First-principles data

With PBE, we obtain for NpRu2 [Fd-3m] a largest atomic moment of 3.21 μB, a magnetisation of 0.59 T, a size of the spin polarisation at Fermi level of 36 % and a lead of parallel spins over the best other order of 35 meV per magnetic atom. With r2SCAN+rVV10, we obtain for V2FeBeP2 [Pccm] a largest atomic moment of 0.79 μB, a magnetisation of 0.00 T, a size of the spin polarisation at Fermi level of 0.0 % and a lead of parallel spins over the best other order of 0.0 meV per magnetic atom. With r2SCAN, we obtain for Bi₂Al₂Cr₂O₉ [Pbam] a largest atomic moment of 2.19 μB, a magnetisation of 0.00 T and a lead of parallel spins over the best other order of -3 meV per magnetic atom. Calculations on Ag₂RuSbO₆ [C2] with r2SCAN yield a largest atomic moment of 1.46 μB, a magnetisation of 0.00 T and a lead of parallel spins over the best other order of -45.8 meV per magnetic atom. With r2SCAN, we obtain for CuMnO(PO₄) [C2/c] a largest atomic moment of 3.30 μB, a magnetisation of 0.40 T and a lead of parallel spins over the best other order of -25.5 meV per magnetic atom. With r2SCAN, we obtain for Fe₂RuAl₆ [C222] a largest atomic moment of 1.57 μB, a magnetisation of 0.00 T, a size of the spin polarisation at Fermi level of 0.0 % and a lead of parallel spins over the best other order of -52 meV per magnetic atom. Calculations on Eu₂GaO₄ [I4/mmm] with r2SCAN yield a largest atomic moment of 6.32 μB, a magnetisation of 1.70 T, a size of the spin polarisation at Fermi level of 100 % and a lead of parallel spins over the best other order of 3 meV per magnetic atom. With r2SCAN, we obtain for NaFeCoAs2 [Pmmn] a largest atomic moment of 2.79 μB, a magnetisation of 0.00 T, a size of the spin polarisation at Fermi level of 0.0 % and a lead of parallel spins over the best other order of -251 meV per magnetic atom. Calculations on NaV₂O₄ [Cmcm] with r2SCAN yield a largest atomic moment of 1.08 μB, a magnetisation of 0.00 T and a lead of parallel spins over the best other order of -39 meV per magnetic atom. With r2SCAN, we obtain for CoRh [P4/mmm] a largest atomic moment of 2.25 μB, a magnetisation of 1.39 T, a size of the spin polarisation at Fermi level of 54 % and a lead of parallel spins over the best other order of 43 meV per magnetic atom. Calculations on Mn₂PtAl₂ [Cmmm] with r2SCAN+rVV10 yield a largest atomic moment of 3.89 μB, a magnetisation of 0.00 T, a size of the spin polarisation at Fermi level of 0.0 % and a lead of parallel spins over the best other order of -21.5 meV per magnetic atom. With r2SCAN+U, we obtain for Sr₂CoFeO₆ [I4/mmm] a largest atomic moment of 3.29 μB, a magnetisation of 0.72 T and a size of the spin polarisation at Fermi level of 64 %. Experiment gives SrFe0.5Co0.5O3 (alloy, Pm-3m) a saturation moment per atom of 0.6 μB.